Simulation summary

orthorhombic ordered TiW₀.₅Mo₀.₅SSe₃ (Pmm2, #25), under biaxial strain of -1% in the (010) plane; HISS+SOC; calculated band gap: 0.00 eV
full-Heusler Co₂FeSi, ε_[001] = -1.2%, uniaxial; HSEsol; calculated band gap: 0.00 eV
hexagonal YPt₆B₂ (P6/mmm, #191), with the lattice vectors of CaPt₆B₂; r²SCAN; calculated band gap: 0.00 eV
orthorhombic ordered Ba₀.₅Sr₀.₅MnSnSb (Amm2, #38); DFT-LDA; calculated band gap: 0.00 eV
Al2PSb (P-4m2), +2% biaxial strain in the (110) plane; GLLB-SC; calculated band gap: 1.19 eV
BeMg2O3 (Imm2); DFT-LDA; calculated band gap: 4.10 eV
monoclinic MoAlOCl₄ (C2/m, #12); PBEsol+DMFT; calculated band gap: 0.00 eV
rhombohedral CsNa₂Sb (R3m, #160); SCAN0; calculated band gap: 1.34 eV
Rh2PtCu3 (Amm2), +6.75% shear strain between [100] and [010]; HSE; calculated band gap: 0.00 eV
monoclinic NiTi, applied [100]–[010] shear of +3.6%; HSE; calculated band gap: 0.00 eV; vs lab value: unstrained NiTi (martensite, P21/m): band gap 0 eV (metallic, no gap)
monoclinic KTl₂TaO₄ (Cm, #8), (001) in-plane biaxial strain of -1.5%, no out-of-plane cell relaxation; HSE; calculated band gap: 3.77 eV
trigonal SnTiS₂Se₂ (P3m1, #156); DFT-LDA; calculated band gap: 0.00 eV
orthorhombic nickel germanide (Pnma, #62), ε = +2% along [001], all other strain components zero; r²SCAN; calculated band gap: 0.00 eV
trigonal In₂GaAs₂Sb (P3̄m1, #164), applied [0001]–[11̄00] shear of +1.12%; HSE; calculated band gap: 0.00 eV
hexagonal lanthanum fluoride selenide (P6̄m2, #187); TASK; calculated band gap: 2.45 eV; vs lab value: LaSeF (P4/nmm): band gap 2.3 eV (powder, diffuse reflectance)
tetragonal Ti₅Mo (P4/mmm, #123); r²SCAN-L; calculated band gap: 0.00 eV
rhombohedral Sr₂PtAl (R3m, #160), ε_[112̄0] = -1%, uniaxial; HSE; calculated band gap: 0.00 eV
orthorhombic TaZrSi (Fmmm, #69); HISS; calculated band gap: 0.00 eV
cubic zirconium orthosilicate (F4̄3m, #216); GGA-PBEsol; calculated band gap: 5.01 eV; vs lab value: ZrSiO4 (amorphous): band gap 6.0 eV
triclinic ordered BiTe₀.₅S₁.₅ (P1, #1); evGW@r²SCAN; calculated band gap: 1.22 eV
rhombohedral AgScSe₂ (R3̄m, #166); HSE; calculated band gap: 1.88 eV
monoclinic CsRb₃AuI₂Cl (Pm, #6); DSH; calculated band gap: 4.89 eV
cubic PtCuAgSb (F4̄3m, #216); r²SCAN; calculated band gap: 0.00 eV
TaTiSi (P-62m); HISS; calculated band gap: 0.00 eV
tetragonal In₂GaAl₃As₆ (P4̄m2, #115); M06-2X; calculated band gap: 4.10 eV
hexagonal Ru₅Cu₃ (P6̄m2, #187), with the lattice vectors of Ru₅Pt₃; SCAN; calculated band gap: 0.00 eV
tetragonal Y₂LaInO (P4/mmm, #123); HSE; calculated band gap: 0.00 eV
orthorhombic CaZr₂TeO₈ (Cmmm, #65), (001) in-plane biaxial strain of +3%, no out-of-plane cell relaxation; HSEsol; calculated band gap: 3.65 eV
scheelite-type lutetium orthovanadate (I4₁/a, #88); DFT-LDA; calculated band gap: 2.49 eV; vs lab value: LuVO4 (I41/amd): band gap 3.87 eV (luminescence excitation spectra)
rhombohedral CoIr₃Sb₄Te₄ (R3, #146); HSE; calculated band gap: 1.16 eV
monoclinic CuAl₅ (P2/m, #10); r²SCAN; calculated band gap: 0.00 eV
BaSrCa2O4 (P4/mmm); DD-PBE0; calculated band gap: 4.81 eV